Cd4S2SeTe (space group Amm2) / PET-OMat-S (machine-learned potential) / bulk modulus: 44 GPa
BaYAgSe3 (space group Cmcm) / DFT-HSE06 / lattice constant a: 4.271 Å / lattice constant b: 14.22 Å / lattice constant c: 10.74 Å / density: 5.814 g/cm³ / mean distance to the nearest neighbour: 2.773 Å / shortest distance between two atoms: 2.614 Å; vs measured: a = 4.239 Å (single crystal, 115 K, single-crystal X-ray diffraction, on the paper's own axes)
CsIrS2 (space group P63/mmc, #194), neutral V_Cs defect, supercell size: 32 atoms, reference: pure elements / r²SCAN+D3(BJ) / formation energy: 1.84 eV
NaBC (space group P63/mmc, #194), Si_B defect, site fraction 1/18 / LAK (remark: doubtful: it includes the strain energy of another functional's geometry) / substitution energy: 2.37 eV